Computed values

Compound  Space group  System  expt.  Functional  Remark  Formation energy [eV atom⁻¹]
2H-SiC  P63mc  started as wurtzite  SiC (F-43m): formation enthalpy -73.1 kJ/mol (give or take 0.033, at 298 K)  SCAN  doubtful: it includes the strain energy of another functional's geometry  -0.3
lead zirconate (PbZrO3)  P4mm  -  -  PBE  -  -2.5